First-principles data

With HSE06+D3, we obtain for NiSO$_4$ in Cmcm (remark: D3 may have made this false; in its own antiferromagnetic order) a magnetic moment per atom of 0.00 μ_B/atom.
Calculations on BaMn$_2$As$_2$ in I4/mmm with vdW-DF3-opt2 (remark: in its own antiferromagnetic order) yield a magnetic moment per atom of 0.00 μ_B/atom.
Calculations on Sc5Ga3 in P63/mcm with r2SCAN+D4 yield a magnetic moment per atom of 0.00 μ_B/atom.
With DFT-PBE, we obtain for 1T-CrTe2 in P-3m1 a magnetic moment per atom of 0.82 μ_B/atom. When it is measured, the saturation moment per atom is 0.7 μB (magnetisation).
Calculations on rocksalt UO with revPBE (remark: in its own antiferromagnetic order) yield a magnetic moment per atom of 0.00 μ_B/atom.
Calculations on GdFeO3 in Pnma with vdW-DF2 (remark: in its own antiferromagnetic order) yield a magnetic moment per atom of 0.00 μ_B/atom. Experiment gives GdFeO3 (Pnma) a saturation moment per atom of 0.0098 μB (orthoferrite, in a saturating field, weak ferromagnetic moment of canted antiferromagnet).
Calculations on tetragonal Mn2B in I4/mcm with PBE+D3 (remark: in its own antiferromagnetic order) yield a magnetic moment per atom of 0.00 μ_B/atom.
With rVV10, we obtain for schreibersite (Fe$_3$P) a magnetic moment per atom of 1.37 μ_B/atom. In the lab, Fe3P (I-4) shows a saturation moment per atom of 1.38 μB.
With HSE06+D3, we obtain for kagome CsTi$_3$Bi$_5$ a magnetic moment per atom of 0.03 μ_B/atom.
With BLYP, we obtain for rocksalt CoO (remark: in its own antiferromagnetic order) a magnetic moment per atom of 0.00 μ_B/atom.
With LAK, we obtain for epsilon-FeSi in P213 (remark: in its own antiferromagnetic order) a magnetic moment per atom of 0.00 μ_B/atom. In experiments on FeSi (phase not stated), the saturation moment per atom is 0.1 μB (5 K, disordered alloy, per Fe atom, magnetisation measurements).
Calculations on Co$_2$MnGe in Fm-3m with DFT-r2SCAN yield a magnetic moment per atom of 1.25 μ_B/atom. When it is measured, the saturation moment per atom is 1.27 μB (magnetisation measurement).
Calculations on olivine Co$_2$SiO$_4$ with optB86b-vdW (remark: in its own antiferromagnetic order) yield a magnetic moment per atom of 0.00 μ_B/atom.
With r2SCAN+rVV10, we obtain for K$_3$Cr$_2$P$_3$S$_{12}$ in P2$_1$/c (remark: in its own antiferromagnetic order) a magnetic moment per atom of 0.00 μ_B/atom.
Calculations on LaCoGe3 in I4mm with RPBE yield a magnetic moment per atom of 0.00 μ_B/atom.
With r2SCAN+D3, we obtain for α-VIr in Cmmm a magnetic moment per atom of 0.00 μ_B/atom.
With r2SCANh, we obtain for W$_{10}$O$_{29}$ in P2/m a magnetic moment per atom of 0.00 μ_B/atom.
With rev-vdW-DF2, we obtain for Eu in Im-3m (remark: in its own antiferromagnetic order) a magnetic moment per atom of 0.00 μ_B/atom.
Calculations on CeIn$_3$ in Pm-3m with DFT-PBEsol (remark: in its own antiferromagnetic order) yield a magnetic moment per atom of 0.00 μ_B/atom.
With MS2, we obtain for TiBr$_2$ in P-3m1 (remark: in its own antiferromagnetic order) a magnetic moment per atom of 0.00 μ_B/atom.
With r2SCAN+D4, we obtain for hexagonal NbSi$_2$ a magnetic moment per atom of 0.00 μ_B/atom.
With DFT-r2SCAN, we obtain for CeRhIn$_5$ in P4/mmm (remark: in its own antiferromagnetic order) a magnetic moment per atom of 0.00 μ_B/atom.
Calculations on cubic LaH$_2$ with revPBE yield a magnetic moment per atom of 0.00 μ_B/atom.
With r2SCAN+rVV10, we obtain for rutile NiF$_2$ in P4$_2$/mnm (remark: in its own antiferromagnetic order) a magnetic moment per atom of 0.00 μ_B/atom.